compound; symmetry; case; functional; remark; result; experiment
tetragonal CuMg₂InS₄; I4̄2m; -; r2SCAN; -; "shear modulus 23 GPa; E-modulus 62 GPa"; -
wurtzite-derived beryllium silicon nitride; -; temperature: 2400; PET-MAD, by classical dynamics at 300 K; -; linear thermal expansion coefficient at room temperature from molecular dynamics with a universal interatomic potential 8.2 ppm/K; -
trigonal Ca₂SF₂ (011̄2); P3̄m1; -; r2SCAN; -; surface energy σ 0.60 J/m²; -
monoclinic Si(PO₄)(OH); P2₁/c; -; r²SCAN+rVV10; -; formation energy per atom -2.38 eV per atom; -
triclinic Gd₃CuO₆; P1̄; -; r2SCAN; -; "energy lowering from the most stable collinear to a spiral spin structure 0.0 meV per magnetic atom; deviation from collinearity of the nearest mutually rotated spins in the spin spiral 0.00 degrees; spin-spiral twist rate q 0 ° per nm"; -
rhombohedral Na₂SiTeO₆; R3; -; AFQMC on cohesion (with the RPA's size correction); -; "AFQMC atomization energy per atom 4.579 eV per atom; proportion of the cohesion energy arising from correlation effects 45 %"; -
monoclinic Cr₂TiS₄; C2/m; -; r2SCAN; -; bulk modulus B0 79 GPa; -
LiZn2GaSe4; I-42m; -; r2SCAN; -; "density 4.74 g/cm^3; decomposition energy ΔEd (compound minus competing phases) 2 meV atom⁻¹; cohesive energy Ec 3.14 eV per atom"; -
La3VO6; Cmc21; -; r²SCAN+U; -; formation energy per atom -3.45 eV per atom; -
orthorhombic CdVO₃; Pnma; -; r²SCAN+U; -; formation energy per atom -2.06 eV per atom; -
orthorhombic BaCuScS₃; Cmcm; -; HSE06; -; "calculated Eg (direct) 2.00 eV; calculated band gap with SOC 1.76 eV"; optical gap 2.06 eV (at an unstated temperature, by diffuse reflectance, on a powder), band gap 2.06 eV (powder, diffuse reflection spectroscopy)
tetragonal Ga₂BiSb; I4̄2d; -; rev-vdW-DF2; -; V/N 31.1 Å³ per atom; -
stannite-type CZGeSe; -; -; r2SCAN; -; bulk modulus B0 68 GPa; -
orthorhombic Lu₆Ni₂Ga; Immm; -; r2SCAN; -; "density 10.20 g/cm^3; decomposition energy ΔEd (compound minus competing phases) -11 meV atom⁻¹; cohesive energy Ec 4.63 eV per atom; density of states at the Fermi energy 0.70 per eV per atom"; -
Tm3CuSi3; C2/m; -; r2SCAN; 4f moments left out; net magnetization 0.00 Bohr magnetons per atom; -
tetragonal (NO)(BrF₄); I4cm; -; r²SCAN+rVV10; -; bulk modulus B0 27 GPa; -